NbMoC2 [P-3m1] by r2SCAN => formation energy -0.11 eV/atom
Zr2WTiSe8 [P2/m], sheet, 1-layer slab by rev-vdW-DF2 => formation energy -0.91 eV/atom
SnGeS2Se2 [Pm] by PBE+D3(BJ) => formation energy -0.32 eV/atom
AuAlSe2 [Pmn21], sheet, 1 layer by PBE+D3 (remark: doubtful: it includes the strain energy of another functional's geometry) => formation energy -0.29 eV/atom
Ti3GeAs4O2 [P1] by MACE-MPA-0 (machine-learned potential) (remark: doubtful) => formation energy -1.00 eV/atom
WTiNb2O8 [Pm] by LDA (remark: doubtful: it includes the strain energy of another functional's geometry) => formation energy -2.86 eV/atom
WTeSe [Pm] by PET-OMAD-S (machine-learned potential) (remark: doubtful: it includes the strain energy of another functional's geometry) => formation energy -0.30 eV/atom
In2Al5Ga3Sb10 [Pm] by PET-OMat-S (machine-learned potential) => formation energy -0.12 eV/atom
Ba2SrHf2TiO9 [Cmmm] by LAK (remark: doubtful: it includes the strain energy of another functional's geometry) => formation energy -3.65 eV/atom
Mo6AlPt [Pm-3] by LDA => formation energy -0.20 eV/atom
LaRhSi3 [I4mm] by MACE-MPA-0 (machine-learned potential) => formation energy -0.85 eV/atom
HfTaC2 [R-3m] by PBE => formation energy -0.86 eV/atom
TiGe3O8 [Immm] by LAK (remark: doubtful: it includes the strain energy of another functional's geometry) => formation energy -2.23 eV/atom
β-Si3N4 [P63/m] by PBEsol (remark: doubtful: it includes the strain energy of another functional's geometry) => formation energy -1.17 eV/atom [observed: formation enthalpy -828 kJ/mol (powder, 298.15 K, fluorine combustion calorimetry)]
In4GaSb2As3 [Cm] by PBEsol => formation energy -0.14 eV/atom
ScBi2FeO6 [R3] by r2SCAN (remark: not the ground state) => formation energy -1.99 eV/atom
Cd3F2BrCl3 [Fmm2] by PBEsol => formation energy -1.32 eV/atom
ilmenite magnesium metatitanate by r2SCAN (remark: doubtful: it includes the strain energy of another functional's geometry) => formation energy -3.29 eV/atom [observed: formation enthalpy -1572 kJ/mol (powder, 298 K, quoted from thermochemical tables)]
hexagonal indium(III) nitride by PET-OMat-S (machine-learned potential) => formation energy 0.03 eV/atom [observed: formation enthalpy -4.2 kcal/mol (298 K)]
Ta2O5 [Cmmm] by vdW-DF-cx (remark: doubtful: it includes the strain energy of another functional's geometry) => formation energy -2.97 eV/atom [observed: Ta2O5 (β): formation enthalpy -489 kcal/mol (powder, 298.15 K, combustion bomb calorimetry)]
NbW2MoSe8 [P-6m2] by rev-vdW-DF2 => formation energy -0.66 eV/atom
yttrium oxyiodide [P4/nmm], sheet, 1-layer slab by SevenNet-l3i5+D3(BJ) (machine-learned potential) => formation energy -2.88 eV/atom
NbW3S4Se4 [Cm], sheet, 1-layer slab by PET-OMAD-S (machine-learned potential) (remark: doubtful: it includes the strain energy of another functional's geometry) => formation energy -0.82 eV/atom
defect chalcopyrite cadmium gallium telluride by MS2 => formation energy -0.36 eV/atom